Calculated properties

Calculations on Mg2CdZnS4 (I-42m, No. 121) with HSE06 yield a highest principal lattice thermal conductivity at 300 K from the Peierls–Boltzmann equation with the HSE06 hybrid functional of 11.54 W/m-K.
Calculations on CuAu-ordered Ga2AsP with HSE06 yield a highest principal lattice thermal conductivity at 300 K from the Peierls–Boltzmann equation with the HSE06 hybrid functional of 48.51 W/m-K.
In experiments on Bi2GeTe4 (R-3m), the thermal conductivity is 0.45 W/(m K) (295 K, less the electrons' part, lattice part quoted from Chen et al.). With HSE06+D3, we obtain for Bi2GeTe4 (R-3m, No. 166) (temperature: 300) a highest principal lattice thermal conductivity at 300 K from the Peierls–Boltzmann equation with the HSE06 hybrid functional of 1.41 W/m-K, an isotopically pure mean κL at 300 K (HSE06, BTE) of 1.24 W/m-K, a relative weight of the four-phonon channel in the scattering of phonons that carry heat, from HSE06-based Boltzmann transport at 300 K of 10.0 %, a Λ50 at 300 K (phonon BTE, HSE06) of 10.0 nm, a κL along a at 300 K (HSE06, BTE) of 1.41 W/m-K and a b-axis lattice thermal conductivity at 300 K (HSE06, phonon BTE) of 1.41 W/m-K.
With HSE06, we obtain for Sr5CaO6 (C2/m) a highest principal lattice thermal conductivity at 300 K from the Peierls–Boltzmann equation with the HSE06 hybrid functional of 6.51 W/m-K.
Calculations on tetradymite-type Sb2Te2Se (R-3m, No. 166) (temperature: 300) with HSE06+D3 (remark: k-mesh untested) yield a highest principal lattice thermal conductivity at 300 K from the Peierls–Boltzmann equation with the HSE06 hybrid functional of 3.23 W/m-K, an isotopically pure mean κL at 300 K (HSE06, BTE) of 2.41 W/m-K, a κL along a at 300 K (HSE06, BTE) of 3.23 W/m-K, a b-axis lattice thermal conductivity at 300 K (HSE06, phonon BTE) of 3.23 W/m-K and a c-axis lattice thermal conductivity at 300 K from the Boltzmann transport equation with HSE06 of 0.72 W/m-K.
With HSE06, we obtain for Ba3As2P (P-62m, No. 189) (temperature: 300) a highest principal lattice thermal conductivity at 300 K from the Peierls–Boltzmann equation with the HSE06 hybrid functional of 2.41 W/m-K, an isotopically pure mean κL at 300 K (HSE06, BTE) of 2.40 W/m-K, a relative weight of the four-phonon channel in the scattering of phonons that carry heat, from HSE06-based Boltzmann transport at 300 K of 5.9 %, a Λ50 at 300 K (phonon BTE, HSE06) of 26.8 nm, a κL along a at 300 K (HSE06, BTE) of 2.41 W/m-K and a b-axis lattice thermal conductivity at 300 K (HSE06, phonon BTE) of 2.41 W/m-K.
With HSE06, we obtain for CdAlBiTe (R3m, No. 160) a highest principal lattice thermal conductivity at 300 K from the Peierls–Boltzmann equation with the HSE06 hybrid functional of 7.65 W/m-K.
With HSE06, we obtain for Mg5Se4S (Immm, No. 71) (temperature: 300) a highest principal lattice thermal conductivity at 300 K from the Peierls–Boltzmann equation with the HSE06 hybrid functional of 5.75 W/m-K, an isotopically pure mean κL at 300 K (HSE06, BTE) of 5.23 W/m-K, a relative weight of the four-phonon channel in the scattering of phonons that carry heat, from HSE06-based Boltzmann transport at 300 K of 11.8 %, a Λ50 at 300 K (phonon BTE, HSE06) of 122.9 nm, a κL along a at 300 K (HSE06, BTE) of 5.75 W/m-K and a b-axis lattice thermal conductivity at 300 K (HSE06, phonon BTE) of 5.02 W/m-K.
With HSE06, we obtain for CuZnGaTe3 (Cm, No. 8) (temperature: 300, grain: 20) a highest principal lattice thermal conductivity at 300 K from the Peierls–Boltzmann equation with the HSE06 hybrid functional of 10.21 W/m-K, an isotopically pure mean κL at 300 K (HSE06, BTE) of 9.37 W/m-K, a relative weight of the four-phonon channel in the scattering of phonons that carry heat, from HSE06-based Boltzmann transport at 300 K of 14.0 %, a Λ50 at 300 K (phonon BTE, HSE06) of 126.1 nm, a κL along a at 300 K (HSE06, BTE) of 8.92 W/m-K and a b-axis lattice thermal conductivity at 300 K (HSE06, phonon BTE) of 10.21 W/m-K.
With HSE06, we obtain for SrTb2O4 (Pnma, No. 62) a highest principal lattice thermal conductivity at 300 K from the Peierls–Boltzmann equation with the HSE06 hybrid functional of 5.85 W/m-K.
Calculations on defect chalcopyrite zinc indium telluride with HSE06 yield a highest principal lattice thermal conductivity at 300 K from the Peierls–Boltzmann equation with the HSE06 hybrid functional of 3.89 W/m-K.
With HSE06, we obtain for BaTa2O6 (barium metatantalate) (Cmcm, No. 63) (temperature: 300) a highest principal lattice thermal conductivity at 300 K from the Peierls–Boltzmann equation with the HSE06 hybrid functional of 5.05 W/m-K, an isotopically pure mean κL at 300 K (HSE06, BTE) of 2.65 W/m-K, a relative weight of the four-phonon channel in the scattering of phonons that carry heat, from HSE06-based Boltzmann transport at 300 K of 12.5 %, a Λ50 at 300 K (phonon BTE, HSE06) of 5.0 nm, a κL along a at 300 K (HSE06, BTE) of 5.05 W/m-K and a b-axis lattice thermal conductivity at 300 K (HSE06, phonon BTE) of 1.49 W/m-K.
With HSE06, we obtain for BiTaO4 (bismuth tantalate) (P-1, No. 2) (temperature: 300) a highest principal lattice thermal conductivity at 300 K from the Peierls–Boltzmann equation with the HSE06 hybrid functional of 2.21 W/m-K, an isotopically pure mean κL at 300 K (HSE06, BTE) of 1.94 W/m-K, a relative weight of the four-phonon channel in the scattering of phonons that carry heat, from HSE06-based Boltzmann transport at 300 K of 12.5 %, a Λ50 at 300 K (phonon BTE, HSE06) of 5.9 nm, a κL along a at 300 K (HSE06, BTE) of 1.88 W/m-K and a b-axis lattice thermal conductivity at 300 K (HSE06, phonon BTE) of 1.76 W/m-K.
Experimentally, ZnWO4 (P2/c) has a thermal conductivity of 3.17 W/(m K) (along b, 300 K, steady-state longitudinal heat flow). Calculations on wolframite-type zinc tungstate (temperature: 300) with HSE06 yield a highest principal lattice thermal conductivity at 300 K from the Peierls–Boltzmann equation with the HSE06 hybrid functional of 5.54 W/m-K, an isotopically pure mean κL at 300 K (HSE06, BTE) of 3.67 W/m-K, a relative weight of the four-phonon channel in the scattering of phonons that carry heat, from HSE06-based Boltzmann transport at 300 K of 11.3 %, a Λ50 at 300 K (phonon BTE, HSE06) of 8.1 nm, a κL along a at 300 K (HSE06, BTE) of 3.55 W/m-K and a b-axis lattice thermal conductivity at 300 K (HSE06, phonon BTE) of 1.94 W/m-K.
With HSE06, we obtain for ScAsO3 (Pnma) (temperature: 300) a highest principal lattice thermal conductivity at 300 K from the Peierls–Boltzmann equation with the HSE06 hybrid functional of 7.11 W/m-K, an isotopically pure mean κL at 300 K (HSE06, BTE) of 6.26 W/m-K, a relative weight of the four-phonon channel in the scattering of phonons that carry heat, from HSE06-based Boltzmann transport at 300 K of 3.4 %, a Λ50 at 300 K (phonon BTE, HSE06) of 25.5 nm, a κL along a at 300 K (HSE06, BTE) of 6.02 W/m-K and a b-axis lattice thermal conductivity at 300 K (HSE06, phonon BTE) of 7.11 W/m-K.
Calculations on MgSb2O6 (magnesium antimonate) (P-31m, No. 162) (temperature: 300) with HSE06 yield a highest principal lattice thermal conductivity at 300 K from the Peierls–Boltzmann equation with the HSE06 hybrid functional of 14.25 W/m-K, an isotopically pure mean κL at 300 K (HSE06, BTE) of 11.83 W/m-K, a relative weight of the four-phonon channel in the scattering of phonons that carry heat, from HSE06-based Boltzmann transport at 300 K of 5.4 %, a Λ50 at 300 K (phonon BTE, HSE06) of 39.6 nm, a κL along a at 300 K (HSE06, BTE) of 14.25 W/m-K and a b-axis lattice thermal conductivity at 300 K (HSE06, phonon BTE) of 14.25 W/m-K.
Experiment gives CuGaTe2 (chalcopyrite, I-42d) a thermal conductivity of 0.064 W/(cm K). With HSE06, we obtain for CuAu-type copper gallium telluride (temperature: 300) a highest principal lattice thermal conductivity at 300 K from the Peierls–Boltzmann equation with the HSE06 hybrid functional of 12.61 W/m-K, an isotopically pure mean κL at 300 K (HSE06, BTE) of 11.87 W/m-K, a relative weight of the four-phonon channel in the scattering of phonons that carry heat, from HSE06-based Boltzmann transport at 300 K of 16.3 %, a Λ50 at 300 K (phonon BTE, HSE06) of 133.5 nm, a κL along a at 300 K (HSE06, BTE) of 12.61 W/m-K and a b-axis lattice thermal conductivity at 300 K (HSE06, phonon BTE) of 12.61 W/m-K.
Calculations on HfV2O6 (Pbcn, No. 60) (temperature: 300) with HSE06 (remark: without scattering by spins) yield a highest principal lattice thermal conductivity at 300 K from the Peierls–Boltzmann equation with the HSE06 hybrid functional of 3.58 W/m-K, an isotopically pure mean κL at 300 K (HSE06, BTE) of 3.16 W/m-K, a κL along a at 300 K (HSE06, BTE) of 2.84 W/m-K, a b-axis lattice thermal conductivity at 300 K (HSE06, phonon BTE) of 2.99 W/m-K and a c-axis lattice thermal conductivity at 300 K from the Boltzmann transport equation with HSE06 of 3.58 W/m-K.
With HSE06, we obtain for CsAlF4 (cesium tetrafluoroaluminate) (P-62m, No. 189) (temperature: 300) a highest principal lattice thermal conductivity at 300 K from the Peierls–Boltzmann equation with the HSE06 hybrid functional of 3.93 W/m-K, an isotopically pure mean κL at 300 K (HSE06, BTE) of 1.62 W/m-K, a relative weight of the four-phonon channel in the scattering of phonons that carry heat, from HSE06-based Boltzmann transport at 300 K of 14.7 %, a Λ50 at 300 K (phonon BTE, HSE06) of 2.8 nm, a κL along a at 300 K (HSE06, BTE) of 0.47 W/m-K and a b-axis lattice thermal conductivity at 300 K (HSE06, phonon BTE) of 0.47 W/m-K.
With HSE06, we obtain for SnPN3 (P2_1, No. 4) a highest principal lattice thermal conductivity at 300 K from the Peierls–Boltzmann equation with the HSE06 hybrid functional of 16.00 W/m-K.
Calculations on α-strontium aluminate with HSE06 yield a highest principal lattice thermal conductivity at 300 K from the Peierls–Boltzmann equation with the HSE06 hybrid functional of 2.78 W/m-K.
With HSE06, we obtain for CaPbTi2O6 (Amm2, No. 38) a highest principal lattice thermal conductivity at 300 K from the Peierls–Boltzmann equation with the HSE06 hybrid functional of 4.93 W/m-K.
Calculations on Mg5SeS4 (I4/mmm, No. 139) with HSE06 yield a highest principal lattice thermal conductivity at 300 K from the Peierls–Boltzmann equation with the HSE06 hybrid functional of 7.88 W/m-K.
Calculations on Al4SiO8 (C2/m, No. 12) with HSE06 yield a highest principal lattice thermal conductivity at 300 K from the Peierls–Boltzmann equation with the HSE06 hybrid functional of 42.67 W/m-K.
Calculations on Ba2NdSbO6 (R-3, No. 148) with HSE06 yield a highest principal lattice thermal conductivity at 300 K from the Peierls–Boltzmann equation with the HSE06 hybrid functional of 1.40 W/m-K.
Calculations on Ga4GeSb2Te (I-4) (temperature: 300, grain: 20) with HSE06 yield a highest principal lattice thermal conductivity at 300 K from the Peierls–Boltzmann equation with the HSE06 hybrid functional of 13.56 W/m-K, an isotopically pure mean κL at 300 K (HSE06, BTE) of 13.07 W/m-K, a relative weight of the four-phonon channel in the scattering of phonons that carry heat, from HSE06-based Boltzmann transport at 300 K of 9.6 %, a Λ50 at 300 K (phonon BTE, HSE06) of 130.6 nm, a κL along a at 300 K (HSE06, BTE) of 13.56 W/m-K and a b-axis lattice thermal conductivity at 300 K (HSE06, phonon BTE) of 13.56 W/m-K.
With HSE06, we obtain for Rb2InGe4As7 (Cm, No. 8) (temperature: 300) a highest principal lattice thermal conductivity at 300 K from the Peierls–Boltzmann equation with the HSE06 hybrid functional of 2.61 W/m-K, an isotopically pure mean κL at 300 K (HSE06, BTE) of 1.24 W/m-K, a relative weight of the four-phonon channel in the scattering of phonons that carry heat, from HSE06-based Boltzmann transport at 300 K of 18.0 %, a Λ50 at 300 K (phonon BTE, HSE06) of 8.2 nm, a κL along a at 300 K (HSE06, BTE) of 0.24 W/m-K and a b-axis lattice thermal conductivity at 300 K (HSE06, phonon BTE) of 2.61 W/m-K.
With HSE06, we obtain for ZnGa10O16 (R3m) a highest principal lattice thermal conductivity at 300 K from the Peierls–Boltzmann equation with the HSE06 hybrid functional of 12.91 W/m-K and an increase in lattice thermal conductivity on isotopic purification at 300 K (HSE06) of 0.87 %.
Calculations on Ag2InGaO4 (P-3m1, No. 164) with HSE06 yield a highest principal lattice thermal conductivity at 300 K from the Peierls–Boltzmann equation with the HSE06 hybrid functional of 16.74 W/m-K.
With HSE06, we obtain for NaLiTe (Pnma, No. 62) a highest principal lattice thermal conductivity at 300 K from the Peierls–Boltzmann equation with the HSE06 hybrid functional of 2.07 W/m-K.
With HSE06, we obtain for ZnInGaO4 (R3m) (temperature: 300, grain: 20) a highest principal lattice thermal conductivity at 300 K from the Peierls–Boltzmann equation with the HSE06 hybrid functional of 25.16 W/m-K, an isotopically pure mean κL at 300 K (HSE06, BTE) of 23.09 W/m-K, a relative weight of the four-phonon channel in the scattering of phonons that carry heat, from HSE06-based Boltzmann transport at 300 K of 5.3 %, a Λ50 at 300 K (phonon BTE, HSE06) of 141.1 nm, a κL along a at 300 K (HSE06, BTE) of 25.16 W/m-K and a b-axis lattice thermal conductivity at 300 K (HSE06, phonon BTE) of 25.16 W/m-K.
Calculations on orthorhombic barium disilicide with HSE06 yield a highest principal lattice thermal conductivity at 300 K from the Peierls–Boltzmann equation with the HSE06 hybrid functional of 1.48 W/m-K.